Simulation summary

[evGW@r2SCAN] LiCl2 (space group P-1, No. 2), sodium dopant on a lithium site, 1 in 8: calculated largest eigenvalue gap in the neighborhood of the Fermi level = 7.146 eV, calculated occupied-unoccupied gap = 7.146 eV
[HISS] YMg7C8N16 (space group C2/m, No. 12), close pair: calculated largest eigenvalue gap in the neighborhood of the Fermi level = 4.699 eV, calculated occupied-unoccupied gap = 0.553 eV
[r2SCAN0] LaCu3S3 (space group R-3, No. 148): calculated largest eigenvalue gap in the neighborhood of the Fermi level = 3.045 eV, calculated occupied-unoccupied gap = 3.045 eV
[B3PW91] MgCr2Te4 (space group I41/amd, No. 141): calculated largest eigenvalue gap in the neighborhood of the Fermi level = 1.058 eV, calculated occupied-unoccupied gap = 1.058 eV, maximum spin magnetic moment on a single atom = 3.230 μB
[rev-vdW-DF2] SrZnB2O5 (space group C2, No. 5): calculated largest eigenvalue gap in the neighborhood of the Fermi level = 3.650 eV, calculated occupied-unoccupied gap = 3.650 eV
[r2SCAN+D3(BJ)-ATM] Sr2GeO4 (space group P21/c), Au substituting for Ge, 1 in 4: calculated largest eigenvalue gap in the neighborhood of the Fermi level = 1.910 eV, calculated occupied-unoccupied gap = 0.425 eV
[HSE06] triclinic bismuth orthoniobate, zinc dopant on a bismuth site (6-fold site), 1 in 4: calculated largest eigenvalue gap in the neighborhood of the Fermi level = 2.674 eV, calculated occupied-unoccupied gap = 0.804 eV, net μ_spin per cell = 1 μB, maximum spin magnetic moment on a single atom = 0.260 μB; vs measured: undoped BiNbO4 (P-1): band gap = 3.36 eV (powder, diffuse reflectance)
[HSE06] Mg2ScTaO6 (space group R3, No. 146): calculated largest eigenvalue gap in the neighborhood of the Fermi level = 6.068 eV, calculated occupied-unoccupied gap = 6.068 eV
[r2SCAN] PbGeP2O8 (space group C2/c), Si substituting for Ge, 1 in 4: calculated largest eigenvalue gap in the neighborhood of the Fermi level = 5.006 eV, calculated occupied-unoccupied gap = 5.006 eV
[HLE17] cubic perovskite rubidium calcium hydride: calculated largest eigenvalue gap in the neighborhood of the Fermi level = 4.667 eV, calculated occupied-unoccupied gap = 4.667 eV
[HISS+SOC] AuSnInSe3 (space group Cmcm), Pb substituting for Sn, 1 in 6: calculated largest eigenvalue gap in the neighborhood of the Fermi level = 1.072 eV, calculated occupied-unoccupied gap = 1.072 eV
[PBEsol] NaPSe3 (space group P-1, No. 2), neutral vacant selenium site (site 2 of 3), 30-atom cell: calculated largest eigenvalue gap in the neighborhood of the Fermi level = 1.101 eV, calculated occupied-unoccupied gap = 1.101 eV